Simulation summary

formula	symmetry	system	theory	remark	result	experiment
SiBiTe3	-	sheet	HISS	-	electron affinity (EA) 3.75 eV	-
HfZrTi2As2	I4mm	-	HSE06	doubtful: it includes the strain energy of another functional's geometry	formation energy per atom -1.09 eV/atom	-
SrTiSb2	R-3m	(11-20) face, 8.2 Å film	HSE06	doubtful: this k-mesh is coarse for a metal	ionization potential 3.86 eV	-
TiPdGe	P-6m2	-	PBEsol	-	DOS near EF (about ±0.2 eV) 0.552 states/eV per atom; average vF 3.490 10⁵ m/s	-
Nb3CN2	Immm	(001) face, 18.8 Å film	PBEsol	-	DOS near EF (about ±0.2 eV) 0.461 states/eV per atom	-
laurionite-type BaHOCl	-	(010) face, 9.5 Å film	vdW-DF-cx	doubtful: it includes the strain energy of another functional's geometry	γ_surf 0.44 J m⁻²	-
Ta3Mo2Fe	P4/mmm	(110) face, 8.9 Å film	HSE06	-	DOS near EF (about ±0.2 eV) 0.578 states/eV per atom; spin polarisation of the electronic states near the Fermi level 8.87 %; maximum spin magnetic moment on a single atom 2.896 μ_B	-
1T-titanium disulfide	P-3m1	platinum substitutional on titanium, 1 in 9	HSE06	-	theoretical widest band gap in the vicinity of the Fermi level 0.820 eV; theoretical E_LUMO − E_HOMO 0.820 eV	TiS2 (P-3m1): band gap 0.3 eV (give or take 0.1, an indirect gap, at an unstated temperature, by angle-resolved photoemission, on a nearly stoichiometric sample)
CuBS2	I-42d	rhenium substitutional on copper, 10% Re	PBEsol	-	total spin moment per cell 2 μ_B	-
Ca4RhPd3	P4/mmm	neutral calcium vacancy, 32-atom cell, from the pure elements	HSE06	doubtful: it includes the strain energy of another functional's geometry	E_form 2.78 eV	-
LiLuSTe	P3m1	-	PET-OMAD-S+D3(BJ) (machine-learned potential)	-	elastic constant C44 5.59 GPa; νH 0.398; vL (polycrystal) 3.139 km s⁻¹; transverse elastic wave velocity in the polycrystal 1.291 km s⁻¹; Debye temperature derived from elastic moduli 151.3 K	-
Sc3Sb2Te	P63/mmc	neutral tellurium self-interstitial, 48-atom cell	HSE06	-	DOS near EF (about ±0.4 eV) 0.318 states/eV per atom	-
TaWSi4	P4/mmm	(101) face, 12.0 Å film	HSE06	doubtful: it includes the strain energy of another functional's geometry	γ_surf 2.40 J m⁻²	-
SrCaNb2O6	I-42m	magnesium substitutional on calcium, 1 in 4	optB88-vdW	-	DOS near EF (about ±0.4 eV) 0.310 states/eV per atom	-
SrHOCl	P63mc	(11-20) surface, 4.1 Å film	AM05	-	ionization potential 5.86 eV	-
Nb2AuC	P63/mmc	germanium substitutional on carbon, 1 in 8	r²SCAN	-	DOS near EF (about ±0.4 eV) 0.575 states/eV per atom	-